According to DFT-HSE06, sodium lutetium sulfide (NaLuS2) (R-3m, No. 166) has a volume of 21.8 Å³/atom. In experiments on NaLuS2 (R-3m), the volume is 21.69 Å³/atom (300 K, diffraction).